Computed values

When orthorhombic SeOI2 (Pmmn, no. 59) is calculated with rev-vdW-DF2, the volume is 29.8 Å³/atom. We ran MACE-MPA-0 (machine-learned potential) on monoclinic ordered Ta2.5Nb0.5S4 (Pm, no. 6) (1.5 GPa) and found that its volume is 19.0 Å³/atom. When orthorhombic Ta3NbW2Ru2 (Pmm2, no. 25) is calculated with hybrid DFT (HSE06), the volume is 16.2 Å³/atom. When orthorhombic TaNiGe (Imm2, no. 44) is calculated with DFT (LDA), the volume is 13.6 Å³/atom. When rhombohedral Hf2In2C (R-3m, no. 166) (-1.5% biaxial strain parallel to (0001)) is calculated with DFT (r2SCAN), the volume is 19.0 Å³/atom. We ran DFT-PBEsol on tetragonal Ir3CuAl4 (P4/mmm, no. 123) and found that its volume is 13.2 Å³/atom. We ran r2SCAN+D3(BJ) on monoclinic SnIBr2 (C2/m, no. 12) and found that its volume is 42.9 Å³/atom. When orthorhombic Hf4Fe3Co (Pmmm, no. 47) is calculated with PET-OMat-S (machine-learned potential), the volume is 15.5 Å³/atom. When orthorhombic Mg2Pb3Se3S2 (Imm2, no. 44) (uniaxial strain ε = -1.5% along [100]) is calculated with SevenNet-0 (machine-learned potential), the volume is 25.2 Å³/atom. When Ni2Zn (Immm) is calculated with MACE-MPA-0 (machine-learned potential), the volume is 11.7 Å³/atom. When orthorhombic V3Hf4Ga (Pmmm, no. 47) is calculated with rVV10 (remark: doubtful), the volume is 18.5 Å³/atom. When tetragonal La5AgS8 (I-4, no. 82) (+1.6% biaxial strain parallel to (100)) is calculated with DFT-PBEsol, the volume is 23.0 Å³/atom. When monoclinic HgSb2SeSCl2 (Cm, no. 8) (-1% biaxial strain parallel to (100)) is calculated with hybrid DFT (HSE06), the volume is 30.9 Å³/atom. We ran OFR2 on rutile RuO2 and found that its volume is 10.4 Å³/atom. Experiment gives RuO2 (P42/mnm) a volume of 10.46 Å³/atom (diffraction). When trigonal ordered Si0.5Sn0.5 (P-3m1, no. 164) is calculated with PET-OMAD-S (machine-learned potential), the volume is 26.9 Å³/atom. When hexagonal LiK2F6 (P-62m, no. 189) is calculated with SevenNet-0 (machine-learned potential), the volume is 14.6 Å³/atom.